First-principles data

compound & symmetry & case & functional & remark & result & measured \\
\hline
Li3AuCl4 & I4/mmm & - & PBE & - & density ρ 3.887 g cm⁻³; average nearest-neighbor distance 2.577 Å; unit cell dimension a 5.186 Å; c lattice constant 11.43 Å; average distance from the Li site to its 6 nearest neighbors 2.654 Å & - \\
PbSi3CGe3 & Cm & - & PBE & doubtful: it includes the strain energy of another functional's geometry & enthalpy of formation 0.29 eV per atom & - \\
BaMgTe2O7 & #40 & under uniaxial strain of -3% in the [100] direction & HSE06@PBE & - & computed E_gap 3.86 eV & - \\
HfMoN2 & #164 & +1.6% isotropic strain within the (10-10) plane & r2SCAN & doubtful: the k-mesh, or the interpolation on it, may be too coarse & DOS near EF (about ±0.2 eV) 0.265 states/eV per atom; mean Fermi velocity ⟨vF⟩ 3.432 10⁵ m/s & - \\
BaPbZr2O6 & #123 & - & r2SCAN & - & volume 14.6 Å3/atom & - \\
rock-salt AgBr & Fm-3m & - & HSE06 & - & computed direct band gap 3.783 eV & AgBr (phase not stated): smallest direct gap 4.44 eV (4.2 K, exciton peak plus binding energy, optical absorption) \\
MnSbSe2I & #12 & FM & WC & - & maximum atom-resolved spin moment 4.208 μB & - \\
AgAl & #166 & - & LDA & - & elastic constant C13 79.06 GPa; elastic constant C33 228.4 GPa; elastic constant C44 35.08 GPa; isotropic Poisson ratio (VRH) 0.373; longitudinal sound speed in the polycrystalline material 4.768 km s⁻¹; polycrystalline shear wave velocity 2.147 km s⁻¹ & - \\
Co2GaAl & #123 & - & PBE & - & volume 11.8 Å3/atom & - \\
cuprite-type silver oxide & - & +1.5% axial strain along [110] at fixed cross-section & PW91 & doubtful: so small a gap may close between the k-points & computed E_gap 0.04 eV & unstrained Ag2O (Pn-3m): band gap 1.2 eV \\
HfZrO4 & P-4m2 & -2% biaxial strain in the (001) plane & WC & - & elastic strain energy 16.95 meV per atom; half-trace of the in-plane stress tensor (compression negative) -12.53 GPa & - \\
LaBiAl2O6 & #125 & - & r2SCAN & - & density ρ 7.659 g cm⁻³; average nearest-neighbor distance 2.017 Å; unit cell dimension a 5.330 Å; c lattice constant 7.599 Å & - \\
α-silicon nitride & - & - & PBEsol & - & unit cell dimension a 7.795 Å; c lattice constant 5.650 Å; density ρ 3.134 g cm⁻³; average nearest-neighbor distance 1.737 Å; d_min(Si–any atom) 1.731 Å & a = 7.748 Å (α, X-ray diffraction), density 3.17 g/cm³ (trigonal) \\
NbRu2Ti & #225 & - & PW91 & - & mean Fermi velocity ⟨vF⟩ 3.226 10⁵ m/s & - \\
Cs2TlMnF6 & #225 & - & MS2 & - & magnetic moment per atom 0.40 μB per atom & - \\
ZnWO4 (zinc tungstate) & #13 & under uniaxial strain of +0.75% in the [100] direction & PBEsol & without LO-TO splitting & highest optical phonon frequency at Γ 876 cm^-1 & unstrained ZnWO4 (P2/c): highest zone-centre phonon 906 cm⁻¹ (Raman spectroscopy) \\
WC & Fm-3m & - & MACE-MPA-0 (machine-learned potential) & - & volume 10.2 Å3/atom & WC (P-6m2): volume 10.38 Å³/atom (300 K, diffraction) \\
InGaAl2O6 & #146 & - & r2SCAN+D3(BJ) & - & volume 9.7 Å3/atom & - \\
BaPbO2S & P4/mmm & at 10 GPa & HSE03 & - & computed E_gap 0.00 eV & - \\
AuCo4GaS8 & #216 & - & PET-OMat-S (machine-learned potential) & - & minimum optical phonon frequency ω_min at the Γ point (imaginary modes negative) 79.53 cm^-1 & - \\
Rb2AgInCl6 double perovskite & #225 & -1% isotropic strain within the (001) plane & PBEsol & - & electron effective mass m* 0.26 mₑ & - \\
MnFe2Pt4Ni5 & #99 & under uniaxial strain of +1.5% in the [001] direction & PBEsol & - & unit cell dimension a 3.736 Å; c lattice constant 10.76 Å; density ρ 13.71 g cm⁻³; average nearest-neighbor distance 2.549 Å; minimum first-shell distance around Pt 2.623 Å; longest center-to-vertex distance in the Pt coordination polyhedron 2.672 Å & - \\
LaLuAl2O6 & P-3m1 & - & MACE-MPA-0 (machine-learned potential) & - & minimum optical phonon frequency ω_min at the Γ point (imaginary modes negative) 84.62 cm^-1 & - \\
Cs2NaAlCl6 & #225 & - & LDA & - & volume 24.8 Å3/atom & - \\